Computed values

| crystal | space group | system | method | remark | result | experimental value |
|---|---|---|---|---|---|---|
| Ga4SbP4As | R3m | on the lattice of Ga4AlP4As | DFT-PBEsol | - | near-Fermi-level density of states (DOS, window half-width ≈ 0.2 eV) 0.310 states/eV per atom | - |
| Sb4PI | P4mm | - | DFT (LDA) | - | calculated electronic band gap 0.00 eV | - |
| Mn2BiCl | P3m1 | at 3 GPa | DFT-PBE | - | lattice parameter a 4.002 angstrom; lattice parameter c 6.320 angstrom; density 6.710 g/cc; nearest-neighbor distance averaged over all atoms 2.789 angstrom; shortest Bi–neighbor distance in the first coordination shell 2.778 angstrom; maximum first-shell bond length around bismuth 2.778 angstrom | - |
| niobium monophosphide | I4<sub>1</sub>md, #109 | - | MACE-MPA-0 (machine-learned potential) | - | VRH shear modulus G 109.0 GPa; VRH-averaged elastic modulus E 277.0 GPa; C11 365.0 GPa; C12 146.0 GPa; C13 127.9 GPa; C33 295.6 GPa | C11 350 GPa (tetragonal non-centrosymmetric, single crystal, 77 K, ultrasound pulse-echo), C33 270 GPa (tetragonal non-centrosymmetric, single crystal, 77 K, ultrasound pulse-echo) |
| zinc blende gallium bismide | - | uniaxial strain ε = +0.5% along [110] | PBEsol+SOC | - | near-Fermi-level density of states (DOS, window half-width ≈ 0.2 eV) 0.123 states/eV per atom; E(ε) − E(0) 0.120 meV/atom; σ (uniaxial, tension positive) 0.254 GPa | - |
| zinc blende gallium(III) nitride | F-43m, #216 | pressure: 4.5 GPa | DFT-PBEsol | - | calculated direct band gap 1.663 eV | GaN (zinc-blende, F-43m) at ambient pressure: band gap 3.27 eV (approximate value) |
| Li<sub>6</sub>CoMnN<sub>4</sub> | I222, #23 | -1.5% (001) biaxial strain | WC | doubtful | near-Fermi-level density of states (DOS, window half-width ≈ 0.4 eV) 0.398 states/eV per atom; E(ε) − E(0) 4.193 meV/atom; ⟨σ<sub>∥</sub>⟩ (tension positive) -5.278 GPa | - |
| GeSb2Te4 | I-4m2 | - | DFT-PBEsol | - | heat of formation -0.01 eV atom⁻¹ | GeSb2Te4 (phase not stated): formation enthalpy -92 kJ/mol |
| CdBrI | P-4m2, #115 | same cell size and shape as HgBrI | hybrid DFT (HSE06) | - | calculated electronic band gap 2.92 eV | - |
| Ga<sub>4</sub>O | P-43m, #215 | same cell size and shape as Ga<sub>4</sub>N | r2SCAN+rVV10 | - | near-Fermi-level density of states (DOS, window half-width ≈ 0.2 eV) 0.516 states/eV per atom | - |
| RuGe | Pnma, #62 | - | DFT (r2SCAN) | - | near-Fermi-level density of states (DOS, window half-width ≈ 0.2 eV) 0.780 states/eV per atom | - |
| GeBi2S2Te2 | I-4m2 | at 6 GPa | DFT-PBEsol | - | lattice parameter a 5.725 angstrom; lattice parameter c 10.51 angstrom; density 7.806 g/cc; nearest-neighbor distance averaged over all atoms 2.713 angstrom; shortest Te–neighbor distance in the first coordination shell 2.910 angstrom; maximum first-shell bond length around tellurium 3.151 angstrom | - |